formula, space group, system, method, remark, calculated minimum direct band gap [eV], observed
half-Heusler NiHoSb, -, -, HSEsol, 4f levels left out, 1.60, -
hexagonal LaBr3, -, on the r2SCAN+rVV10 structure, HSE06 hybrid DFT, -, 4.64, band gap 5.9 eV
Ru2Si3, Pbcn, -, optB88-vdW, -, 0.53, "band gap 0.7 eV (low-temperature, thermal gap, approximate)"
rock-salt SrO, Fm-3m, -, DFT (PBE), -, 3.42, "smallest direct gap 5.79 eV (NaCl type, single crystal, 2 K, direct gap at X point)"
orthorhombic PbCsBr3, -, -, HSE06+D3, -, 2.65, -
In2Zn2S5, R3m, on the r2SCAN+rVV10 structure, DD-RSH-CAM with spin-orbit coupling, -, 1.19, "band gap 2.62 eV (IIIa, 300 K, direct, E perpendicular to c, reflection)"
CeTl2P2S7, P21/c, on the r2SCAN+rVV10 structure, CAM-B3LYP, -, 5.97, -
iridarsenite (IrAs2), P21/c, -, r2SCANh, -, 1.66, -
LiCrGe2O6, P21/c, -, r2SCAN+D4, -, 3.10, -
In2La2BaS7, Pbam, -, PBE0, -, 2.95, -
HgGdCsSe3, Cmcm, -, r2SCAN meta-GGA, -, 1.85, "band gap 2.54 eV (orthorhombic, single crystal, (010) face)"
1T-ZrS2, P-3m1, on the r2SCAN+rVV10 structure, HSE06 hybrid DFT, -, 2.39, -
PbCl2-type BaBr2, -, -, B3LYP, -, 5.94, -
WZnO4, P2/c, on the r2SCAN structure, G0W0@r2SCAN, -, 4.58, -
CsAg5Te3, P42/mnm, on the r2SCAN+rVV10 structure, HSE06 hybrid DFT, -, 0.52, -
alpha-GaF3, -, -, B3LYP, -, 7.39, band gap 9.6 eV (rhombohedral)
orthorhombic ZnSb, Pbca, -, HSE06+D3, -, 1.14, -
Ru3Ba4O10, Cmce, -, r2SCANh, -, 1.31, -
rock-salt EuTe, Fm-3m, -, r2SCAN0, -, 2.87, -
rock-salt KI, -, on the r2SCAN+rVV10 structure, G0W0@HSE06, -, 6.76, "band gap 6.34 eV (rock salt, mostly low-temperature values)"
InCsCl3, I4/m, -, optB88-vdW, -, 1.90, "optical gap 2.9 eV (charge-ordered distorted double perovskite, 300 K, optical absorbance in diamond anvil cell)"
BaGa4Se7, Pc, -, r2SCAN+D3, -, 2.15, band gap 2.73 eV
ZnErCsSe3, Cmcm, on the r2SCAN+rVV10 structure, G0W0@PBE, 4f levels left out, 3.62, "optical gap 2.56 eV (for the face normal to the 10.9 Å axis, at an unstated temperature, by optical absorption, on a single crystal)"
Mg2EuSb2, P-3m1, on the r2SCAN+rVV10 structure, PBE0, -, 2.43, -